antifluorite K2PtCl6 (Fm-3m): calculated and measured properties

Density. Measurements give 3.5 g/cm³ (cubic, 298 K), 3.499 g/cm³ and 3.474 g/cm³. Calculations give 3.58 g/cm³ with r2SCAN+rVV10, 3.43 g/cm³ with r2SCAN meta-GGA, 3.5 g/cm³ with HSEsol, 3.524 g/cm³ with DFT (PBEsol), 3.224 g/cm³ with DFT (PBE) and 3.49 g/cm³ with vdW-DF-cx.

Highest zone-center phonon (calculated without LO-TO splitting). Measurements give 346 cm⁻¹ (cubic, powder, Raman and INS). Calculations give 328.1 cm⁻¹ with DFT (PBE) and 345.3 cm⁻¹ with DFT (PBEsol).

Volume. In the lab it is 25.69 Å³/atom (293 K, diffraction) and 24.95 Å³/atom (8 K, diffraction). Calculations give 25.66 Å³/atom with vdW-DF-cx, 25.63 Å³/atom with rev-vdW-DF2, 28.55 Å³/atom with TPSS, 26.01 Å³/atom with r2SCAN meta-GGA, 25.03 Å³/atom with r2SCAN+rVV10, 25.65 Å³/atom with HSEsol, 26.51 Å³/atom with AM05, 25.36 Å³/atom with WC, 23.03 Å³/atom with DFT-LDA, 28.42 Å³/atom with MACE-MPA-0 (machine-learned potential), 26.18 Å³/atom with PET-MAD-S 1.6 (machine-learned potential), 27.86 Å³/atom with PET-OMat-S (machine-learned potential), 27.86 Å³/atom with DFT (PBE) and 25.44 Å³/atom with DFT (PBEsol).